Simulation summary

tetragonal intermetallic ZrV₂Al₄ (I4/mmm) by r2SCAN -> density 4.46 g/cm³, cohesive energy 4.67 eV/atom, states at Fermi level 0.26 per eV per atom
triclinic Tl₂CN₂ (thallium carbodiimide) (P1̄) by a fit to the RPA's screening (on r2SCAN's bands) -> inverse range of the screening 1.19 Å⁻¹
orthorhombic BiSbSe₃ by r2SCAN -> electronic permittivity by r2SCAN 15.12
tetragonal intermetallic TiRh₄Be₃ (113) surface (P4/mmm) by r2SCAN -> work function 4.5 eV
tetragonal intermetallic RhPd₂ (I4/mmm) by r2SCAN -> bulk modulus 200 GPa
rhombohedral Ga₄CdP₄S (R3m), bromine substituting for sulfur (BrS) by the study of a defect in HSE06 (with r2SCAN's lattice and size correction) -> defect's donor level by HSE06, below the conduction-band bottom 0.20 eV, defect's deepest level by HSE06, from the nearer band edge 0.20 eV
monoclinic intermetallic Dy₂Ir₂Be (111̄) surface (C2/c) by r2SCAN -> adsorption energy of O by r2SCAN -2.45 eV, adsorption energy of C by r2SCAN 2.00 eV, adsorption energy of C less that of O by r2SCAN 4.459 eV
orthorhombic KAgCO₃ (potassium silver carbonate) (Ibca), (001) surface by r2SCAN -> surface energy 0.2 J/m2
monoclinic praseodymium vanadium oxide (PrVO₃) (P2₁/c) by r2SCAN+U -> volume 12 Å³/atom; vs expt.: PrVO3 (Pm-3m): volume 11.77 Å³/atom (diffraction)
cubic intermetallic ScTaRu₂ (Fm3̄m) by r2SCAN -> formation energy -0.7 eV/atom
Rh2BiSb (P-6m2) by PBEsol -> bulk modulus 146 GPa
Ba8InRh7F40 (P-1) by r2SCAN -> bulk modulus 56 GPa
rhombohedral GdSbI₆ (R3) by HSE06 -> calculated least direct gap 3.28 eV
trigonal CdMgTeS (P3m1) by r2SCAN+rVV10 -> shear modulus 16 GPa, Young's modulus 42 GPa
monoclinic CuCaGe₂O₆ (C2/c) by r2SCAN -> volume 12 Å³/atom; vs expt.: CuCaGe2O6 (P21/c): volume 11.74 Å³/atom (250 K, diffraction)
hexagonal nickel silicide (Ni₂Si₃) (P6₃/mmc), (101̄3) surface by BEEF-vdW, on RPBE's structures -> adsorption energy of H by BEEF-vdW -0.45 eV, adsorption energy of S by BEEF-vdW -1.38 eV, adsorption energy of H less that of S by BEEF-vdW 0.93 eV
ilmenite-type MnZnO₃ by r2SCAN (remark: the magnetic order is undecided) -> largest atomic moment 2.52 μB, magnetisation 0.72 T, lead of parallel spins over the best other order 0.0 meV per magnetic atom
Sr2NiMoO6 (I4/m), (101) surface by r2SCAN -> surface energy 1.2 J/m2
monoclinic yttrium gallium telluride (Y₃GaTe₂) (C2/m) by r2SCAN -> density 5.72 g/cm³, energy above competing phases 13 meV/atom, cohesive energy 4.62 eV/atom, states at Fermi level 0.22 per eV per atom
orthorhombic lanthanum ruthenium nitride (La₂RuN₃) (Immm) by r2SCAN -> formation energy -1.1 eV/atom
Tb3NS3 (Pnma) by the study of doping limits (r2SCAN, against HSE06's band edges) -> n-type doping limit below the conduction-band bottom -0.84 eV, p-type doping limit above the valence-band top 1.06 eV, lower doping limit -0.84 eV
tetragonal In₂CuPSe₂ (I4̄m2) by r2SCAN+rVV10 -> density 5.41 g/cm³, energy above competing phases 12 meV/atom, cohesive energy 3.53 eV/atom
tetragonal intermetallic La₂TlIn (P4/mmm) by r2SCAN -> bulk modulus 52 GPa
trigonal bismuth magnesium oxide (Bi₂Mg₄O₉) (P3̄c1) by r2SCAN -> bulk modulus 141 GPa